HSE06 run on BaFeF4 [Cmc21], on the r2SCAN+U structure (remark: on the structure from r²SCAN+U) finished: electronic permittivity = 2.36
vdW-DF3-opt2 run on monoclinic LaVO4 (remark: without LO-TO splitting) finished: highest zone-center phonon frequency = 878 cm-1; vs observed: highest zone-centre phonon = 882 cm⁻¹ (single crystal, polarized Raman)
BLYP run on Heusler Mn2VGa finished: formation energy = -0.13 eV/atom
rev-vdW-DF2 run on pyrite FeS2 [Pa-3] finished: lattice constant a = 5.387 Å; vs observed: a = 5.417 Å (pyrite)
HSEsol run on α-Sm [R-3m] finished: lattice constant a = 3.637 Å, lattice constant c = 26.090 Å; vs observed: a = 3.629, c = 26.2 Å (hexagonal axes, X-ray diffraction)
r²SCAN-L run on Mn5Si3-type Ti5Si3 finished: formation energy = -0.73 eV/atom; vs observed: formation enthalpy = -138.5 kcal/mol (298 K)
r²SCAN-L run on RhSb3 [Im-3] finished: formation energy = -0.38 eV/atom; vs observed: formation enthalpy = -140 kJ/mol, or -0.35 eV per atom (give or take 0.022, by direct synthesis calorimetry)
rVV10 run on B1 NaBr finished: lattice constant a = 5.947 Å; vs observed: a = 5.96 Å (rock-salt (B1), 298 K)
HSE06+D3 run on K2Mo2O7 [P-1] finished: formation energy = -2.06 eV/atom
SCAN run on In4Se3 [Pnnm] finished: formation energy = -0.53 eV/atom
AM05 run on GdC2 [I4/mmm] finished: volume = 14.0 Å³/atom
LAK run on rock-salt NaCl [Fm-3m], on the r2SCAN structure finished: computed least direct gap = 6.08 eV; vs observed: band gap = 8.9 eV